{"formula": "MgV8O20", "sg": "No. 6", "xc": "r2SCAN+rVV10", "mass density [g/cm3]": 3.53, "ΔE vs. competing phases [meV atom⁻¹]": 45, "cohesive energy Ec [eV per atom]": 5.95, "DOS at EF [per eV per atom]": 0.24}
{"formula": "(11-1)-oriented Rb2KAlO3 surface", "sg": "No. 12", "xc": "r2SCAN meta-GGA", "surface formation energy [J m⁻²]": 0.33}
{"formula": "(21-31)-oriented LaNi4Ga surface", "sg": "No. 187", "case": "spin polarisation off", "xc": "r2SCAN meta-GGA", "surface formation energy [J m⁻²]": 1.65}
{"formula": "AgRh(SO4)2", "sg": "No. 12", "xc": "r2SCAN+rVV10", "cell volume per atom [Å^3/atom]": 12.1}
{"formula": "spinel zinc iron oxide", "sg": "No. 227", "xc": "HSE06 hybrid DFT", "cell volume per atom [Å^3/atom]": 10.8, "experimental value": "volume 10.74 Å³/atom (diffraction)"}
{"formula": "LuAgGe", "sg": "No. 189", "xc": "r2SCAN meta-GGA", "cell volume per atom [Å^3/atom]": 19.6}
{"formula": "(11-1)-oriented CuAlTeSe surface", "sg": "No. 9", "xc": "r2SCAN+rVV10", "surface formation energy [J m⁻²]": 0.58}
{"formula": "ordered Hf0.25Ti0.75O2", "sg": "No. 13", "xc": "r2SCAN+U", "bulk elastic modulus [GPa]": 216}
{"formula": "Nb3Cr3N", "sg": "No. 227", "xc": "PBEsol+DMFT at 600 K with a fixed double counting, paramagnetic", "DMFT bandgap Eg in the PM phase [eV]": 0.0, "DMFT mass enhancement": 1.25, "DMFT Sommerfeld coefficient Cel/T per formula unit [mJ/(mol K²)]": 26.1, "DMFT instantaneous local magnetic moment [Bohr magnetons]": 2.061, "local magnetic moment at long times in dynamical mean-field theory [Bohr magnetons]": 0.35}
{"formula": "B2 MnZn", "xc": "r2SCAN meta-GGA", "mass density [g/cm3]": 7.09, "ΔE vs. competing phases [meV atom⁻¹]": -11, "cohesive energy Ec [eV per atom]": 2.46, "DOS at EF [per eV per atom]": 0.38}
{"formula": "(152)-oriented CdZn4Se4S surface", "sg": "No. 44", "xc": "r2SCAN meta-GGA", "surface formation energy [J m⁻²]": 0.43}
{"formula": "Ti3FeAs2", "sg": "No. 11", "case": "double counting: fixed, bands: r2scan, kelvin: 600", "xc": "r2SCAN+DMFT at 600 K with a fixed double counting", "DMFT magnetic-ion character of the band-edge states (lesser of the two edge values, 0 if there is no gap or a broad band defines it) [%]": 0.00}
{"formula": "MnCo5Al4", "sg": "P4/mmm", "xc": "r2SCAN+DMFT at 600 K with a fixed double counting, paramagnetic", "DMFT bandgap Eg in the PM phase [eV]": 0.0, "maximum instantaneous local moment along a single axis (DMFT) [Bohr magnetons]": 3.54, "max. long-lived local moment mz (DMFT, PM phase) [Bohr magnetons]": 3.33}
{"formula": "MnRuGa2", "sg": "No. 123", "xc": "r2SCAN meta-GGA", "maximum local magnetic moment [Bohr magnetons]": 3.31, "spontaneous magnetization [T]": 0.00, "magnitude of the spin polarization at the Fermi level [%]": 0.00, "magnetic energy difference ΔE = E_other − EFM (lowest-energy other order) [meV per magnetic atom]": -13}
{"formula": "thorium disilicide (ThSi2)", "sg": "No. 191", "case": "(11-20) slab", "xc": "r2SCAN meta-GGA", "surface formation energy [J m⁻²]": 0.96}
{"formula": "Mn2FeSbO6", "sg": "No. 7", "xc": "r2SCAN meta-GGA", "remark": "the magnetic order is undecided", "net magnetic moment μ [μ_B/atom]": 0.00, "experimental value": "Mn2FeSbO6 (ilmenite-type, Fe/Sb disordered, R-3): saturation moment per atom 0.435 μB (ceramic, 10 K, SQUID magnetometry)"}
{"formula": "HfRh6Ge3P", "sg": "No. 187", "xc": "r2SCAN meta-GGA", "mass density [g/cm3]": 10.76, "ΔE vs. competing phases [meV atom⁻¹]": 77, "cohesive energy Ec [eV per atom]": 5.61, "DOS at EF [per eV per atom]": 0.46}
{"formula": "Mn5Fe3", "sg": "No. 65", "xc": "r2SCAN+DMFT at 600 K with a fixed double counting, paramagnetic", "DMFT bandgap Eg in the PM phase [eV]": 0.0, "maximum instantaneous local moment along a single axis (DMFT) [Bohr magnetons]": 2.78, "local magnetic moment at long times in dynamical mean-field theory [Bohr magnetons]": 2.00}
{"formula": "(010)-oriented Ti3Be2Si3 surface", "sg": "No. 63", "xc": "r2SCAN meta-GGA", "surface formation energy [J m⁻²]": 2.14}
{"formula": "Fe13Ge2", "sg": "C2/m", "case": "(110) surface", "xc": "r2SCAN meta-GGA", "surface formation energy [J m⁻²]": 2.23}
{"formula": "LaMn2Ge2", "sg": "No. 139", "xc": "r2SCAN meta-GGA", "heat of formation [eV per atom]": -0.65}
{"formula": "Ti3Re2Ga", "sg": "P4/mmm", "xc": "r2SCAN meta-GGA", "net magnetic moment μ [μ_B/atom]": 0.00}
{"formula": "ZnV3O7", "sg": "No. 62", "xc": "r2SCAN+U", "elastic shear modulus [GPa]": 38, "elastic modulus (E) [GPa]": 98}
{"formula": "MnRh3", "sg": "No. 221", "xc": "r2SCAN meta-GGA", "remark": "the crystal is unstable", "reaction energy for releasing solid Mn [eV per Mn atom]": 0.77}